DFT results

When NaBr (Fm-3m) at ambient pressure is measured, the band gap is 7.4 eV. Within PBEsol, rock-salt sodium bromide [Fm-3m] (at 4 GPa) is found to have a calculated direct band gap of 4.509 eV.

Within PBEsol, CdHgS2 [P-4m2] is found to have a calculated direct band gap of 0.188 eV.

cubic rubidium selenide (+2.4% biaxial strain in the (001) plane) was studied in PBEsol, where its calculated direct band gap equals 2.057 eV.

In the lab, InGaP2 (alloy, F-43m) shows a band gap of 1.9 eV (295 K). CuAu-ordered InGaP2 [P-4m2] was studied in HSE06@PBE, where its calculated direct band gap equals 1.752 eV.

As2B2GaSb [I-4m2] was studied in HSE06@PBE, where its calculated direct band gap equals 0.905 eV.

Within HSE06@PBE, calcium metasilicate [R-3c] (on the lattice of CaCO3) is found to have a calculated direct band gap of 6.042 eV.

scheelite-type zirconium silicate was studied in HSE06@PBE, where its calculated direct band gap equals 6.522 eV.

Within HSE06@PBE, C2HfSi [P3m1] (+1% uniaxial strain along [1-100]) is found to have a calculated direct band gap of 2.208 eV.

In the lab, In0.5Al0.5P (zincblende random alloy, F-43m) shows a smallest direct gap of 2.6 eV (film, low-temperature optical absorption). Within B3LYP, InAlP2 [P3m1] (-3% biaxial strain in the (0001) plane) is found to have a calculated direct band gap of 2.743 eV.

In the lab, ScBr3 (R-3) shows an optical gap of 3.5 eV (p to d band edge, approximate, optical absorption). Within r2SCAN, ScBr3 [Pm-3m] is found to have a calculated direct band gap of 2.884 eV.

Within HSE06@PBE, antifluorite Na2S [Fm-3m] (+2% biaxial strain in the (001) plane, other dimensions held) is found to have a calculated direct band gap of 3.327 eV.

As measured, Cs2SnCl6 (Fm-3m) at ambient pressure has an optical gap of 4.39 eV (powder, UV-vis absorption edge). vacancy-ordered double perovskite Cs2SnCl6 [Fm-3m] (at 3 GPa) was studied in PBEsol, where its calculated direct band gap equals 2.300 eV.

gallium indium nitride (Ga2InN3) [I-4m2] was studied in LDA, where its calculated direct band gap equals 0.808 eV.

In experiments on unstrained ZnSe (F-43m), the band gap is 2.7 eV (bulk). zinc-blende ZnSe [F-43m] (-2.4% uniaxial strain along [001]) was studied in PBEsol, where its calculated direct band gap equals 1.197 eV.

Within HSE06@PBE, ordered Ga0.5Al0.5N [R-3m] (+1.6% uniaxial strain along [0001], other dimensions held) is found to have a calculated direct band gap of 4.042 eV.

As measured, ScN (rock-salt, Fm-3m) at ambient pressure has a smallest direct gap of 2.1 eV. Within r2SCAN+rVV10, rock-salt ScN [Fm-3m] (at 4 GPa) is found to have a calculated direct band gap of 1.238 eV.

Measurements on unstrained SiC (cubic, F-43m) find a smallest direct gap of 6.0 eV (300 K). 6H-silicon carbide [P6_3mc] (+0.8% biaxial strain in the (11-20) plane) was studied in PBE, where its calculated direct band gap equals 3.079 eV.

When Rb2SnCl6 (Fm-3m) is measured, the optical gap is 4.42 eV (powder, diffuse reflectance). vacancy-ordered double perovskite Rb2SnCl6 [Fm-3m] was studied in PBEsol, where its calculated direct band gap equals 2.439 eV.

Within r2SCAN+rVV10, ordered AlP0.5Sb0.5 [P-4m2] (on the lattice of Al2PAs) is found to have a calculated direct band gap of 0.670 eV.

potassium lithium telluride (KLiTe) [P4/nmm] (at 2 GPa) was studied in PBEsol, where its calculated direct band gap equals 2.801 eV.

Within GW (G0W0 from PBE), ordered Cd0.5Zn0.5S [P-4m2] (+2.4% biaxial strain in the (001) plane) is found to have a calculated direct band gap of 2.402 eV.

CNNaO [R3m] (at 2.5 GPa) was studied in SCAN (remark: doubtful: the cell isn't fully relaxed), where its calculated direct band gap equals 5.224 eV.

lithium carbide (LiC) [Immm] (+0.8% biaxial strain in the (001) plane) was studied in PBE0, where its calculated direct band gap equals 5.384 eV.

Measurements on BaO (NaCl type, Fm-3m) at ambient pressure find a smallest direct gap of 3.98 eV (single crystal, 2 K, direct gap at X point). rock-salt barium oxide [Fm-3m] (at 6 GPa) was studied in HSE06@PBE, where its calculated direct band gap equals 3.050 eV.